According to DFT-PBEsol, In2B2N3Sb [Imm2] has a volume of 18 Å³/atom.
At the DFT-HSE06 level, NaLu2NbO6 [R3] (R3 order with 25% unlike pairs) shows a volume of 13 Å³/atom.
At the r²SCAN+D4 level, C9H5N [#2] (P = 2 GPa) shows a volume of 10 Å³/atom. As measured, C9H5N (P-1) at ambient pressure has a volume of 11.57 Å³/atom (173 K, diffraction).
According to optPBE-vdW, ilmenite-type magnesium metagermanate (-1.5% [1-100] uniaxial strain) has a volume of 10 Å³/atom. In experiments on unstrained MgGeO3 (R-3), the volume is 9.67 Å³/atom (diffraction).
According to DFT-r2SCAN, Pb2MgSe3 [Immm] (+2% biaxial strain in the (001) plane) has a volume of 27 Å³/atom.
According to DFT-PBEsol, Hf2Ga3 [#63] has a volume of 17 Å³/atom. Experiment gives Hf2Ga3 (Fdd2) a volume of 17.53 Å³/atom (diffraction).
At the DFT-PBEsol level, MgFeIr2 [#225] shows a volume of 14 Å³/atom.
According to EAM (force field), Fe5Co4Pt [#123] (+1.2% [001] uniaxial strain) (remark: doubtful: it relaxed to a cell whose proportions differ from the given one's by over 8%) has a volume of 12 Å³/atom.
According to MACE-MPA-0 (machine-learned potential), Cu4AgGa [#65] has a volume of 14 Å³/atom.
At the BLYP level, ZnCdO4 [P21/c] shows a volume of 12 Å³/atom.
According to PET-OMat-S+D3(BJ) (machine-learned potential), In4Te3 [Pnnm] (-1.5% biaxial strain in the (100) plane) has a volume of 31 Å³/atom. As measured, unstrained In4Te3 (Pnnm) has a volume of 31.62 Å³/atom (diffraction).
According to DFT-PBEsol, Sn3SiC [#46] has a volume of 20 Å³/atom.